{"formula": "Ge3C2", "sg": "Imm2", "case": "at 4 GPa", "xc": "LDA", "D(E) averaged from about 0.2 eV below to about 0.2 eV above EF [states/eV per atom]": 0.136}
{"formula": "B2 RhFe", "sg": "Pm-3m", "xc": "r²SCAN", "D(E) averaged from about 0.2 eV below to about 0.2 eV above EF [states/eV per atom]": 0.794, "mean carrier speed at the Fermi energy [10⁵ m/s]": 3.292, "spin polarization near EF [%]": -81.05, "largest local spin magnetic moment μ_spin [μ_B]": 3.379, "experiment": "ordered moment 3.3 μB (for Fe, neutron diffraction)"}